We ran HSE06 on AuB4Ba2Ir2Rh (space group #21) and found that its Debye temperature from elastic wave velocities is 328.8 K. In experiments on YTaO4 (C2/c), the optical gap is 5.0 eV (single crystal, absorption edge from Tauc plots of polarized transmittance). We ran PBE0 on M-yttrium orthotantalate (space group #15) and found that its theoretical band-gap energy is 6.52 eV. When H6IrPbRb (space group #216) is calculated with vdW-DF-cx (remark: doubtful), the harmonic average of the effective mass of holes over crystal directions is 1.314 m_e. When Pb2SnTe4Zn (space group #6) is calculated with MACE-MPA-0 (machine-learned potential), the bulk modulus B0 is 14 GPa.